| crystal | symmetry | case | functional | remark | result | observed |
|---|---|---|---|---|---|---|
| Cl2·2H2O | P21/c | - | r2SCAN+D4 | - | ρ 1.79 g/cm^3; energy relative to competing phases 29 meV per atom | - |
| NiVO3 | C2/m | - | r²SCAN | - | enthalpy of formation -2.01 eV atom⁻¹ | - |
| BaTe2O6 | Cmcm | - | r2SCAN+rVV10 | - | ρ 6.23 g/cm^3; cohesive energy per atom 4.46 eV atom⁻¹ | - |
| MgNiMn2O6 | R3 | - | GGA-PBE | - | volume per atom 9.7 A^3/atom | - |
| YHg | Pm-3m | - | r²SCAN | - | enthalpy of formation -0.59 eV atom⁻¹ | - |
| CdBi2S4 | #62 | - | r2SCAN+rVV10 | - | computed E_g^dir 1.61 eV | - |
| Ca2Tl2O5 | #63 | spin polarisation off | r²SCAN | - | ρ 7.50 g/cm^3; cohesive energy per atom 4.37 eV atom⁻¹ | - |
| hexagonal perovskite CuCsCl3 | #178 | - | r²SCAN | - | volume per atom 27.8 A^3/atom | volume = 26.94 Å³/atom (diffraction) |
| YCaH5 | #123 | - | r2SCANh | - | computed electronic band gap 0.24 eV | - |
| PtV | #221 | - | GGA-PBE | - | maximum on-site magnetic moment 1.73 μ_B; saturation magnetization 0.85 T; magnitude of the spin polarisation P at the Fermi energy 58 %; lowest energy among non-FM spin configurations, referenced to FM 24.9 meV per magnetic atom | - |
| V3Ag2Na3F22 | #2 | - | r2SCAN+U+rVV10 | - | magnetization M 0.00 μB per atom | - |
| PdLi | #187 | - | r²SCAN | - | enthalpy of formation -0.41 eV atom⁻¹ | - |
| WK3N3 | #63 | - | HSE | - | computed E_g^dir 2.58 eV | - |
| Fe4TmGe2 | #136 | - | r²SCAN | 4f moments left out | maximum on-site magnetic moment 2.67 μ_B; saturation magnetization 1.10 T; magnitude of the spin polarisation P at the Fermi energy 33 %; lowest energy among non-FM spin configurations, referenced to FM 38 meV per magnetic atom | - |
| CaAl2Si2-type Mg2BaAs2 | #164 | - | HSE | - | volume per atom 27.0 A^3/atom | - |
| As4Se2S2 | #15 | - | r2SCAN+rVV10 | - | magnetization M 0.00 μB per atom | - |